DFT results

Compound & Space group & System & Theory & Remark & Result & experiment \\
\hline
rhombohedral Ge$_{3}$Sc$_{2}$Se$_{3}$Te$_{3}$ & R3m, no. 160 & (0001) plane strained biaxially by +2.4% & rev-vdW-DF2 & - & density of states within about 0.4 eV of the Fermi level 0.282 states/eV per atom; energy relative to the unstrained cell 8.054 meV/atom; mean in-plane stress, positive in tension 1.985 GPa & - \\
orthorhombic CuCo$_{3}$ & Pmmn, no. 59 & - & HSE06 hybrid DFT & doubtful: it includes the strain energy of another functional's geometry & formation energy 0.05 eV/atom & - \\
tetragonal Al$_{3}$FeMn$_{2}$ & P4/mmm, no. 123 & (001) plane strained biaxially by -2% & PBEsol+SOC & - & density of states within about 0.4 eV of the Fermi level 0.867 states/eV per atom; largest spin moment on one atom 2.029 μB; largest orbital moment on one atom, in size 0.039 μB & - \\
orthorhombic SO$_{2}$ & Aea2, no. 41 & ε_[010] = -1%, uniaxial & rev-vdW-DF2 & - & volume 17.2 Å³/atom & unstrained SO2 (Aea2): volume 18.45 Å³/atom (143 K, diffraction) \\
trigonal Bi$_{4}$As$_{2}$S$_{3}$ & P$\bar{3}$m1, no. 164 & - & rVV10 & - & hole mass (harmonic mean over directions) 0.210 m_e; shear modulus (Hill average) 27.59 GPa; Young's modulus (Hill average) 68.65 GPa; elastic constant C11 100.2 GPa; elastic constant C12 27.59 GPa & - \\
trigonal MgTi$_{3}$Zr$_{3}$Hf & P3m1, no. 156 & - & SOGGA & - & density of states within about 0.4 eV of the Fermi level 1.162 states/eV per atom & - \\
rhombohedral TaSe$_{2}$ & R$\bar{3}$m, no. 166 & ε_[1$\bar{1}$00] = +2.4%, uniaxial & r²SCAN+D3(BJ) & - & volume 22.8 Å³/atom & unstrained TaSe2 (P63/mmc): volume 21.75 Å³/atom (diffraction) \\
tetragonal AlGaPSb & P$\bar{4}$m2, no. 115 & - & GGA-PBEsol & - & elastic constant C33 101.6 GPa; elastic constant C44 45.66 GPa; Poisson's ratio (Hill average) 0.263; Vickers hardness (empirical estimate) 5.616 GPa; longitudinal speed of sound in a polycrystal 5.213 km/s; transverse speed of sound in a polycrystal 2.956 km/s & - \\
trigonal W$_{6}$Ta$_{2}$Ti & P$\bar{3}$1m, no. 162 & - & EAM (force field) & - & elastic constant C44 101.2 GPa; Poisson's ratio (Hill average) 0.297; longitudinal speed of sound in a polycrystal 4.824 km/s; transverse speed of sound in a polycrystal 2.592 km/s; elastic Debye temperature 338.2 K & - \\
triclinic C$_{30}$H$_{32}$N$_{2}$O$_{2}$ & P$\bar{1}$, no. 2 & at p = 1 GPa & HSE06+D3(BJ) & - & theoretical band gap 1.39 eV & - \\
C14 TaCo2 & P63/mmc & +1.2% biaxial strain in the (10-10) plane & r2SCAN meta-GGA & - & density of states within about 0.4 eV of the Fermi level 1.359 states/eV per atom; energy relative to the unstrained cell 5.086 meV/atom; mean in-plane stress, positive in tension 5.608 GPa & - \\
trigonal Rh$_{3}$Mn$_{2}$Ge & P$\bar{3}$m1, no. 164 & at p = 6 GPa & PBEsol+DMFT & - & largest lasting moment of a d shell in the paramagnet 3.837 μB; largest instantaneous moment of a d shell 3.954 μB & - \\
orthorhombic NbTiLu$_{2}$O$_{7}$ & Cmcm, no. 63 & - & r2SCAN meta-GGA & - & density 7.527 g/cm³; mean distance to the nearest neighbour 2.063 Å; lattice constant a 10.29 Å; lattice constant b 7.172 Å; lattice constant c 7.203 Å; mean distance from the Ti site to its 8 nearest neighbours 2.405 Å & - \\
monoclinic Al$_{2}$Ga$_{4}$AsSb$_{5}$ & C2, no. 5 & - & r2SCAN meta-GGA & - & formation energy -0.27 eV/atom & - \\
trigonal Co$_{4}$SrBaO$_{8}$ & P$\bar{3}$, no. 147 & ε_[0001] = -1.5%, uniaxial & GGA-PBEsol & - & lattice constant a 5.284 Å; lattice constant c 7.999 Å; density 5.054 g/cm³; mean distance to the nearest neighbour 1.931 Å; shortest distance from Sr to its first shell of neighbours 2.467 Å; longest distance from Sr to its first shell of neighbours 2.467 Å & - \\
cubic Ga$_{3}$Y & Pm$\bar{3}$m, no. 221 & -3% (001) biaxial strain, out-of-plane dimension fixed & GGA-PBEsol & - & lowest optical phonon at the zone centre (negative if imaginary) 93.83 cm⁻¹ & - \\
trigonal Cd$_{4}$S$_{2}$SeTe & P3m1, no. 156 & ε_[0001] = -3%, uniaxial & AM05 & - & energy relative to the unstrained cell 4.527 meV/atom; uniaxial stress, positive in tension -1.657 GPa & - \\
rhombohedral PdCoGeSi$_{3}$ & R3m, no. 160 & - & r²SCAN-L & - & volume 14.9 Å³/atom & - \\
monoclinic GaPdMg & P2$_{1}$/c, no. 14 & - & rev-vdW-DF2 & doubtful: it includes the strain energy of another functional's geometry & formation energy -0.48 eV/atom & - \\
LiHgSeH & R-3m & - & GGA-PBEsol & - & hole mass (harmonic mean over directions) 0.322 m_e & - \\
cubic Ir$_{3}$Fe & Pm$\bar{3}$m, no. 221 & - & GGA-PBEsol & - & volume 13.4 Å³/atom & - \\
rhombohedral CoTa$_{2}$W & R$\bar{3}$m, no. 166 & - & PET-OMat-S (machine-learned potential) & - & formation energy 0.26 eV/atom & - \\
cubic GaLiC$_{4}$N$_{4}$ & P$\bar{4}$3m, no. 215 & - & GGA-PBEsol & without LO-TO splitting & highest zone-center phonon 2280 cm-1 & - \\
tetragonal Ga$_{2}$NiRh$_{2}$MnTi$_{2}$ & P$\bar{4}$m2, no. 115 & - & r2SCAN meta-GGA & - & formation energy -0.66 eV/atom & - \\